DFT results

| crystal | symmetry | case | theory | remark | result | expt. |
|---|---|---|---|---|---|---|
| intermetallic Mn3Co4Pt | P4mm, #99 | neutral Co vacancy defect (next to 4 Co and 8 Mn), 32-atom supercell | DFT-r2SCAN | - | density of states within about 0.4 eV of the Fermi level 0.952 states/eV per atom; spin polarisation near the Fermi level -11.24 %; net spin moment of the cell 65.59 μB; largest spin moment on one atom 3.225 μB | - |
| cobalt nickel phosphide (CoNiP) | P4/nmm, #129 | - | DFT-r2SCAN | - | density of states within about 0.4 eV of the Fermi level 0.331 states/eV per atom | - |
| intermetallic Fe4PtPd2Ni3 | P4mm, #99 | - | DFT-r2SCAN | - | density of states within about 0.4 eV of the Fermi level 0.773 states/eV per atom; spin polarisation near the Fermi level -56.63 %; largest spin moment on one atom 3.200 μB | - |
| HfTi3CrC5 | R3m | neutral Hf vacancy, 40-atom cell | DFT-r2SCAN | doubtful: the cells may be in different spin or electronic states, so their differences needn't come from the stated change | density of states within about 0.4 eV of the Fermi level 0.324 states/eV per atom; spin polarisation near the Fermi level 25.85 %; net spin moment of the cell 6.205 μB; largest spin moment on one atom 1.839 μB | - |
| lanthanum iridium germanide (La2IrGe3) | P6/mmm, #191 | Pd on the Ir site, 1/4 substitution | r2SCAN-L | - | density of states within about 0.4 eV of the Fermi level 0.430 states/eV per atom | - |
| MnFeAs | F-43m | Mg substituting for Mn, 1 in 8 | DFT-PBEsol | doubtful | density of states within about 0.4 eV of the Fermi level 0.629 states/eV per atom; spin polarisation near the Fermi level 85.10 %; net spin moment of the cell 11 μB; largest spin moment on one atom 2.411 μB | - |
| intermetallic Ca6Pd5 | C2/m, #12 | Pt on the Pd site (site 1 of 3), 1/15 substitution | DFT (LDA) | - | density of states within about 0.4 eV of the Fermi level 0.386 states/eV per atom | - |
| CaFeO3 | Pnma | - | DFT-HSE06 | - | density of states within about 0.4 eV of the Fermi level 0.086 states/eV per atom; spin polarisation near the Fermi level 99.99 %; largest spin moment on one atom 3.608 μB | ordered moment 3.5 μB (for Fe, the larger of two Fe moments, in a spiral model, at 15 K, by neutron diffraction, on a powder) |
| intermetallic CaLa2Zn | P4/mmm, #123 | neutral Zn vacancy defect, 32-atom supercell | r2SCAN+SOC | - | density of states within about 0.4 eV of the Fermi level 1.169 states/eV per atom | - |
| Mg5ZnSc3As6 | R3 | - | DFT-PBEsol | - | density of states within about 0.4 eV of the Fermi level 0.433 states/eV per atom | - |
| intermetallic NbPd4 | I4/m, #87 | neutral Pd vacancy defect, 40-atom supercell | HSE12s | - | density of states within about 0.4 eV of the Fermi level 0.530 states/eV per atom | - |
| dicalcium cuprate | Immm, #71 | Y on the Ca site, 1/10 substitution | DFT-HSE06 | - | density of states within about 0.4 eV of the Fermi level 0.125 states/eV per atom | - |
| B20 AlPd | - | - | HISS | - | density of states within about 0.4 eV of the Fermi level 0.223 states/eV per atom | - |
| scandium rhodium platinum boride (ScRh2PtB) | P2/m, #10 | - | DFT-r2SCAN | - | density of states within about 0.4 eV of the Fermi level 0.142 states/eV per atom | - |
| intermetallic Pd3Ni2 | C2/c, #15 | - | DFT-r2SCAN | - | density of states within about 0.4 eV of the Fermi level 0.981 states/eV per atom; spin polarisation near the Fermi level -66.71 %; largest spin moment on one atom 1.069 μB | - |
| C15 Os2Th | - | Y on the Th site, 25% Y doping | DFT-HSE06 | - | density of states within about 0.4 eV of the Fermi level 0.618 states/eV per atom | - |
| intermetallic Ca3LaPt8 | P1, #1 | - | DFT-PBEsol | - | density of states within about 0.4 eV of the Fermi level 0.594 states/eV per atom | - |
| intermetallic Fe4Co7Pt3 | P4mm, #99 | - | DFT-r2SCAN | - | density of states within about 0.4 eV of the Fermi level 0.518 states/eV per atom; spin polarisation near the Fermi level -53.02 %; largest spin moment on one atom 3.048 μB | - |
| titanium tin oxide (Ti6Sn2O) | P-3m1, #164 | neutral Ti vacancy defect, 27-atom supercell | r2SCAN+rVV10 | - | density of states within about 0.4 eV of the Fermi level 0.916 states/eV per atom | - |
| MoSi2-type Ti2Pd | I4/mmm | V substituting for Ti, 1 in 18 | DFT-r2SCAN | - | density of states within about 0.4 eV of the Fermi level 0.739 states/eV per atom | - |
| C3N4Ti4V3 | R3m, #160 | Mn on the vanadium site (site 3 of 3), 16.7% Mn doping | N12 | doubtful: the result may owe much to the strain of another method's geometry | density of states within about 0.4 eV of the Fermi level 0.562 states/eV per atom | - |
| intermetallic Au14AgAl | P4/mmm, #123 | neutral Au vacancy defect (site 4 of 5), 32-atom supercell | DFT-PBEsol | - | density of states within about 0.4 eV of the Fermi level 0.303 states/eV per atom | - |
| intermetallic Zr2V3Al | R-3m, #166 | - | DFT-r2SCAN | - | density of states within about 0.4 eV of the Fermi level 1.483 states/eV per atom | - |
| intermetallic TiTa | P4/mmm, #123 | neutral Ti-on-Ta antisite defect (8-fold site), 32-atom supercell | DFT-r2SCAN | - | density of states within about 0.4 eV of the Fermi level 1.587 states/eV per atom | - |